Computed values

Crystal	Space group	Case	Functional	Remark	Volume [Å³ per atom]	lab value
As2OSeS	P1	-0.8% biaxial strain in the (010) plane	PET-MAD-S 1.6+D3(BJ) (machine-learned potential)	-	21.4	-
trigonal silver fulminate (AgNCO)	R-3	-	PET-MAD-S 1.6 (machine-learned potential)	-	16.7	volume = 16.27 Å³/atom (diffraction)
tetragonal bismuthyl bromide	P4/nmm, #129	-	MACE-MPA-0 (machine-learned potential)	doubtful: it relaxed to a cell whose proportions differ from the given one's by over 8%	23.9	volume = 20.64 Å³/atom (diffraction)
YNiB2	Amm2, #38	at 2 GPa	rev-vdW-DF2	-	13.3	-
V4InSnC2	P-6m2, #187	-	DFT (r2SCAN)	-	13.3	-
Ta5Cr	P4/mmm, #123	-	r2SCAN+rVV10	-	16.8	-
Nb5Au	P4/mmm, #123	-	DFT (LDA)	-	17.1	-
MoInO4	Cmmm	-	PET-OMat-S (machine-learned potential)	-	12.5	-
ordered InP0.2As0.2Sb0.6	Imm2, #44	at 1 GPa	DFT-PBEsol	-	30.7	-
Zr6Sn2O	P-3m1, #164	-	MACE-MPA-0 (machine-learned potential)	-	20.0	-
Ga3AlN3Sb	Cm, #8	-	DFT-PBEsol	-	14.4	-
BaLaCoS4	I4mm, #107	-	hybrid DFT (HSE06)	-	22.7	-